Computed values

Crystal  Space group  System  Theory  Remark  Result  expt.
Ba2 In1 O6 Ru1  Fm-3m  -  HSE06  not the ground state  maximum atom-resolved spin moment 1.827 μB  -
F1 Gd1 O1  P4/nmm  -  LDA+U  -  maximum atom-resolved spin moment 6.861 μB  -
Au1 Co4 Lu1  F-43m  -  PBEsol  -  maximum atom-resolved spin moment 1.498 μB; Voigt-Reuss-Hill Poisson ratio ν_VRH 0.323; v_L (polycrystal) 4.678 km s⁻¹; polycrystalline shear wave velocity 2.391 km s⁻¹; θ_D from the mean sound velocity 336.4 K  -
Ni2SiO4 spinel  -  -1.5% equibiaxial strain in (111)  PBEsol  -  maximum atom-resolved spin moment 1.581 μB; energy difference ΔE with respect to the unstrained lattice 4.398 meV per atom; average in-plane normal stress (+ tensile, − compressive) -5.142 GPa  unstrained Ni2SiO4 (Pnma): ordered moment 2.03 μB (for Ni, 2 K, neutron powder diffraction)
Au1 Cr1 Se2  R3m  -  mTASK  -  maximum atom-resolved spin moment 3.561 μB  -
Hf1 O6 Ta1 V1  P4_2nm  -  r2SCAN  doubtful  maximum atom-resolved spin moment 1.641 μB  -
Cl5 Cr1 K2 O1  Cm  -  PBEsol  -  maximum atom-resolved spin moment 0.851 μB  -
NaVCl3  P63/mmc  -  mBEEF  not the ground state  maximum atom-resolved spin moment 2.685 μB  -
Cl1 Se1 V1  C2/m  -  r2SCAN+D3(BJ)  doubtful: it relaxed to a cell whose proportions differ from the given one's by over 8%  maximum atom-resolved spin moment 1.950 μB  -
CuNiO2  Pmmm  -  HSE06  doubtful: it relaxed to a cell whose proportions differ from the given one's by over 8%  maximum atom-resolved spin moment 1.703 μB  -
Cr1 F6 Ni1  R-3  using the NiMoF6 cell parameters  MGGAC  -  maximum atom-resolved spin moment 1.901 μB  -
NaMnCl3  R-3  -  SCAN  -  maximum atom-resolved spin moment 4.546 μB  -